Calculated properties

## trigonal SSe2TeW2 (P3m1), neutral selenium vacancy defect (Vac_Se) (site 1 of 2), 24-atom cell
r2SCAN+D3(BJ) results
theoretical largest energy gap near the Fermi level: 0.514 eV
theoretical occupied-unoccupied gap: 0.514 eV

## monoclinic HLaS2 (P21/m), neutral xenon in an interstitial position (Xe_i), 32-atom cell
HSE06 hybrid DFT results
theoretical largest energy gap near the Fermi level: 3.499 eV
theoretical occupied-unoccupied gap: 3.499 eV

## tetragonal AlCuMg2Se4 (I-42m), zinc on the magnesium site (Zn_Mg), 1 in 8
GW (G0W0@r2SCAN) results
theoretical largest energy gap near the Fermi level: 2.336 eV
theoretical occupied-unoccupied gap: 2.336 eV

## trigonal Hf3Se8Ti (P-3m1), phosphorus on the selenium site (P_Se) (site 3 of 4), 1 in 24
HSE06+D3(BJ) results
theoretical largest energy gap near the Fermi level: 0.329 eV
theoretical occupied-unoccupied gap: 0.000 eV

## tetragonal BeO (P42/mnm), phosphorus on the oxygen site (P_O), 1 in 16
HSE06 hybrid DFT results
theoretical largest energy gap near the Fermi level: 3.699 eV
theoretical occupied-unoccupied gap: 2.031 eV
total magnetic moment per cell: 1 Bohr magnetons
max. atomic spin moment m_s: 0.305 Bohr magnetons
experimental value: undoped BeO (wurtzite, P63mc): band gap 10.6 eV

## MgGa11Al2N4P10 (P1)
HSE06 hybrid DFT results
theoretical largest energy gap near the Fermi level: 1.284 eV
theoretical occupied-unoccupied gap: 0.000 eV

## rhombohedral Cs3F3MoO3 (R3)
HSE06 hybrid DFT results
theoretical largest energy gap near the Fermi level: 5.695 eV
theoretical occupied-unoccupied gap: 5.695 eV

## trigonal Ge11Si (P31m)
MS0 results
theoretical largest energy gap near the Fermi level: 0.307 eV
theoretical occupied-unoccupied gap: 0.307 eV

## monoclinic Ag2HgSe2 (C2/m), neutral fluorine in an interstitial position (F_i), 35-atom cell
HSE06 hybrid DFT results
theoretical largest energy gap near the Fermi level: 1.435 eV
theoretical occupied-unoccupied gap: 0.000 eV

## CrVO4-type InO4P, germanium on the indium site (Ge_In), 1 in 6
WC results
theoretical largest energy gap near the Fermi level: 1.214 eV
theoretical occupied-unoccupied gap: 0.000 eV
experimental value: undoped InO4P (orthorhombic, Cmcm): band gap 4.5 eV

## SrCaNI (R3m), neutral Sr vacancy, 28-atom cell
DD-RSH-CAM results
theoretical largest energy gap near the Fermi level: 1.230 eV
theoretical occupied-unoccupied gap: 1.187 eV
total magnetic moment per cell: 2 Bohr magnetons
max. atomic spin moment m_s: 0.660 Bohr magnetons

## Pb2VO2F5 (P-1), Al substituting for Pb (site 1 of 2), 1 in 8
HSE06 hybrid DFT results
theoretical largest energy gap near the Fermi level: 3.048 eV
theoretical occupied-unoccupied gap: 3.048 eV
total magnetic moment per cell: 1 Bohr magnetons
max. atomic spin moment m_s: 0.794 Bohr magnetons

## orthorhombic AlO3Y (Pnma)
HSE06 hybrid DFT results
theoretical largest energy gap near the Fermi level: 7.376 eV
theoretical occupied-unoccupied gap: 7.376 eV

## low-pressure BMg3N3, iron on the boron site (Fe_B), 1 in 8
r2SCAN meta-GGA results
theoretical largest energy gap near the Fermi level: 1.914 eV
theoretical occupied-unoccupied gap: 0.000 eV

## tetragonal CsI2K2ORb (I4mm)
WC results
theoretical largest energy gap near the Fermi level: 1.444 eV
theoretical occupied-unoccupied gap: 1.444 eV

## KCrS2 (R3m)
HSE06 hybrid DFT results
theoretical largest energy gap near the Fermi level: 2.470 eV
theoretical occupied-unoccupied gap: 2.470 eV
max. atomic spin moment m_s: 3.037 Bohr magnetons
experimental value: KCrS2 (R-3m): ordered moment 3.04 μB (for Cr, by neutron scattering)